{"compound": "TlBa2PbO6", "space_group": "R-3", "method": "r²SCAN", "volume [A^3/atom]": 16}
{"compound": "Li2PdSb", "space_group": "F-43m, no. 216", "method": "isotropic Eliashberg theory in PBEsol", "isotropic Eliashberg Tc [K]": 0.3}
{"compound": "PaRuPd2", "space_group": "P4/mmm, no. 123", "method": "GGA-PBEsol", "net magnetization [Bohr magnetons per atom]": 0.0}
{"compound": "VO2(ClO2)", "space_group": "P1, no. 1", "method": "r²SCAN+rVV10", "remark": "without LO-TO splitting", "top zone-centre optical mode [cm-1]": 1027}
{"compound": "NaIrO3", "space_group": "Pm-3m, no. 221", "method": "r²SCAN, from the Fermi surface", "average Drude plasma frequency [eV]": 4.49}
{"compound": "BeSiF6", "space_group": "R-3, no. 148", "method": "r²SCAN+rVV10", "static dielectric constant κ": 11}
{"compound": "Na5Li3Nb8O24", "space_group": "R3, no. 146", "method": "r²SCAN", "volume [A^3/atom]": 12}
{"compound": "PbHfF6", "space_group": "Fm-3m, no. 225", "method": "r²SCAN", "volumetric mass density [g cm⁻³]": 4.68, "energy above the convex hull of competing phases [meV per atom]": 61, "E_coh [eV atom⁻¹]": 5.29}
{"compound": "LiLaMg2", "space_group": "Fm-3m, no. 225", "method": "r²SCAN", "volumetric mass density [g cm⁻³]": 3.03, "energy above the convex hull of competing phases [meV per atom]": 88, "E_coh [eV atom⁻¹]": 2.26, "density of states at the Fermi level [per eV per atom]": 0.44}
{"compound": "NaCaLaF6", "space_group": "P3, no. 143", "system": "temperature: 300", "method": "r²SCAN", "fractional four-phonon contribution to the inverse lifetime of heat-carrying phonons at 300 K from Boltzmann transport theory at the r2SCAN level [%]": 9}
{"compound": "SnNb2CCl2", "space_group": "P-3m1, no. 164", "method": "r²SCAN+rVV10", "formation enthalpy [eV atom⁻¹]": -1.0}
{"compound": "CsRbS", "space_group": "Pnma", "method": "the Bethe-Salpeter equation (on r²SCAN's bands)", "Eb^BSE (lowest singlet exciton) [eV]": 0.376, "energy of the first bright exciton relative to the lowest singlet exciton [meV]": 187}
{"compound": "NaYZnSe3", "space_group": "Cmcm, no. 63", "method": "r²SCAN+rVV10, averaged at 300 K", "mean hole effective mass mh* [m_e]": 0.99}
{"compound": "NiAs-type platinum monobismuthide", "method": "vdW-DF-cx", "volume [A^3/atom]": 23, "observed": "volume = 22.13 Å³/atom (diffraction)"}
{"compound": "KF3", "space_group": "R-3m, no. 166", "method": "r²SCAN, of the electrons alone", "birefringence Δn": 0.656, "n": 1.601}
{"compound": "ScSBr", "space_group": "P4_2/mmc, no. 131", "method": "r²SCAN", "formation enthalpy [eV atom⁻¹]": -2.1}
{"compound": "KAuF4", "space_group": "I4/mcm", "method": "G0W0 with spin-orbit coupling", "calculated E_gap [eV]": 6.7}
{"compound": "cadmium(II) thiocyanate", "space_group": "C2/m, no. 12", "method": "DD-r²SCANH with spin-orbit coupling", "bandgap difference (lowest direct − fundamental, DD-r2SCANH) [eV]": 0.21}
{"compound": "CsNbO2F2", "space_group": "P4/mmm, no. 123", "system": "gap: G0W0", "method": "the Bethe-Salpeter equation (on r²SCAN's bands, from G0W0's gap)", "calculated E_opt (lowest bright exciton, QP gap from G0W0) [eV]": 3.49}
{"compound": "BiGaCl6", "space_group": "P1, no. 1", "method": "r²SCAN+rVV10", "volume [A^3/atom]": 28}
{"compound": "Sr2LaNi", "space_group": "Cmcm, no. 63", "method": "r²SCAN", "volumetric mass density [g cm⁻³]": 4.03, "E_coh [eV atom⁻¹]": 3.14}
{"compound": "dolomite-type MgSn(BO3)2", "method": "r²SCAN", "optical dielectric constant": 3.17}
{"compound": "SrAcAlO4", "space_group": "I4mm, no. 107", "method": "GGA-PBEsol", "minimum principal piezoelectric strain coefficient for a field along the polar axis [pC/N]": -5.3, "largest squared coupling factor of the thickness-shear mode [%]": 6.9, "max. clamped-film piezoelectric constant e31,f [C/m2]": 1.19, "maximum energy harvesting figure of merit e31,f²/ε [GPa]": 8.4}
{"compound": "AuSbTe", "space_group": "P-3m1, no. 164", "method": "r²SCAN+rVV10", "net magnetization [Bohr magnetons per atom]": 0.0}